Calculated properties

DFT (PBEsol) gives ordered Ba₀.₅Sr₀.₅O (R3̄m, rhombohedral) (-3.6% biaxial strain in the (11-20) plane) a volume of 18 Å³/atom.
MACE-MPA-0 (machine-learned potential) predicts that GaInO₆Y₂ (P6̄m2, hexagonal) (at 4 GPa) has a volume of 13 Å³/atom.
r2SCAN+rVV10 gives Al2SeS (R3m) (+1.2% biaxial strain in the (0001) plane) a volume of 24 Å³/atom.
DFT (LDA) gives 21R-silicon carbide (R3m, rhombohedral) (+1.5% biaxial strain in the (11-20) plane) a volume of 10 Å³/atom. In experiments on unstrained SiC (P3m1), the volume is 10.35 Å³/atom (diffraction).
GFN1-xTB (tight binding) predicts that Ge₇Si₆Sn (C2, monoclinic) (-1% biaxial strain in the (100) plane) has a volume of 23 Å³/atom.
PET-OMat-S (machine-learned potential) predicts that Hf3Zr2C5 (R-3m) has a volume of 13 Å³/atom.
EAM (force field) predicts that CoFe₃Ni₅Pt₃ (Pmm2, orthorhombic) (-0.75% biaxial strain in the (001) plane) has a volume of 12 Å³/atom.
DFT (PBEsol) predicts that ordered W₀.₈Mo₀.₂ (R3̄m, rhombohedral) has a volume of 16 Å³/atom.